Calculated properties

intermetallic ScNiAl(110) surface (Cmcm, No. 63), non-spin-polarized | r2SCAN meta-GGA | work function: 3.5 eV
Cs2TiO3 (Cmcm) | HSE06 hybrid DFT | net magnetic moment: 0.0 μB/atom
Rb2Sn2O3 (rubidium tin oxide) (I213, No. 199) | r2SCAN+rVV10 | density: 4.81 g/cm³ | energy above competing phases: -54 meV/atom | cohesive energy: 4.07 eV/atom
Ti2Au3C (titanium gold carbide) (P-3m1, No. 164) | r2SCAN meta-GGA | net magnetic moment: 0.0 μB/atom
K3AuO2 (potassium gold oxide) (Ibam, No. 72) | r2SCAN meta-GGA | density: 4.70 g/cm³ | energy above competing phases: 47 meV/atom | cohesive energy: 3.06 eV/atom
Li2MgGeS4 (I-4, No. 82) | r2SCAN meta-GGA | shear modulus: 19 GPa | Young's modulus: 49 GPa
SrSi6N8 (Imm2, No. 44), neutral silicon vacancy defect (Vac_Si), in the silicon-rich limit | r2SCAN meta-GGA | formation energy: 8.2 eV
HfZrIr2Sb2 (hafnium zirconium iridium antimonide) (P-4m2, No. 115) | r2SCAN meta-GGA | density: 11.84 g/cm³ | cohesive energy: 6.31 eV/atom
MgGa2GeP4 (I-4, No. 82) | r2SCAN+rVV10 | volume: 21 Å³/atom
Pt7RhO15F (Pm, No. 6) | B3LYP | net magnetic moment: 0.0 μB/atom
BeAl2SnN4 (beryllium aluminum tin nitride) (Pmn21, No. 31), (010) surface | r2SCAN meta-GGA | ionization energy: 5.1 eV
rhombohedral Sb2Se3 | G0W0 with spin-orbit coupling | theoretical band gap: 0.2 eV; vs experiment: Sb2Se3 (phase not stated): band gap = 1.2 eV (direct, approximate)
Mg2SiO4 (R-3, No. 148) | r2SCAN meta-GGA | volume: 12 Å³/atom; vs experiment: Mg2SiO4 (Pnma): volume = 10.37 Å³/atom (diffraction)
RbCu3Al4O8 (R-3m) | HSE06 hybrid DFT | theoretical least direct gap: 2.88 eV
Ca3Ag2Al7 (R-3m), (11-26) surface | r2SCAN meta-GGA | surface energy: 1.0 J/m2
Ga7As3O18 (P-1, No. 2), hafnium substituting for gallium (Hf_Ga) | a hydrogen-like model (on r2SCAN+rVV10's band mass) (remark: a hydrogen-like estimate) | Hf's donor level below the conduction-band bottom, by HSE06: 0.02 eV | defect's deepest level by HSE06, from the nearer band edge: 0.02 eV
CmSi62P (R3m, No. 160) | r2SCAN meta-GGA | formation energy: 0.0 eV/atom
Rh2InH2 (rhodium indium hydride) (I4/mmm, No. 139) | r2SCAN+rVV10 | bulk modulus: 190 GPa
BaBe3B (barium beryllium boride) (P63/mmc, No. 194) | r2SCAN meta-GGA | formation energy: 0.1 eV/atom
intermetallic HoIrIn (P-62m, No. 189) | r2SCAN meta-GGA | volume: 21 Å³/atom
intermetallic Tb4TaAl12 (Im-3m, No. 229) | r2SCAN meta-GGA (remark: 4f levels left out) | theoretical band gap: 0.0 eV
BaFeO2 (barium iron oxide) (P42/mmc, No. 131) | r2SCAN+U | largest atomic moment: 3.36 μB | magnetisation: 0.00 T | lead of parallel spins over the best other order: -121.1 meV per magnetic atom
CsGaTe2 (C2/c) | a fit to the RPA's screening (on r2SCAN's bands) | inverse range of the screening: 1.09 Å⁻¹
MnCoNiGe (F-43m), (110) surface | RPBE | adsorption energy of C by RPBE: 1.83 eV | adsorption energy of O by RPBE: -0.23 eV | adsorption energy of C less that of O by RPBE: 2.05 eV
CrIrWO6 (P42nm) | r2SCAN+U | shear modulus: 89 GPa | Young's modulus: 239 GPa
BaRh2Sb2 (Pnma) | r2SCAN+rVV10 | formation energy: -0.8 eV/atom
HfCl2 (hafnium chloride) (P63/mmc, No. 194) | r2SCAN with spin-orbit coupling | spin splitting at the valence edge in r2SCAN: 0.000 meV | linear coefficient of the valence edge's spin splitting in r2SCAN: 0.00 eV Å | share of Rashba's pattern in the valence edge's spins in r2SCAN: 0.00 % | spin splitting at the conduction edge in r2SCAN: 0.000 meV | linear coefficient of the conduction edge's spin splitting in r2SCAN: 0.00 eV Å
Rb4NaCuO3 (rubidium sodium copper oxide) (Immm, No. 71) | r2SCAN+rVV10 | volume: 23 Å³/atom
Ta5S2 (tantalum sulfide) (I4/mmm, No. 139) | r2SCAN meta-GGA | bulk modulus: 87 GPa
ScNbO4 (scandium niobium oxide) (C2/m, No. 12) | r2SCAN meta-GGA | formation energy: -3.4 eV/atom
NbO(AsO4) (Pnma, No. 62) | r2SCAN meta-GGA | volume: 14 Å³/atom
Cu2AlO4 (copper aluminum oxide) (Fd-3m, No. 227), (100) surface | r2SCAN meta-GGA | work function: 6.3 eV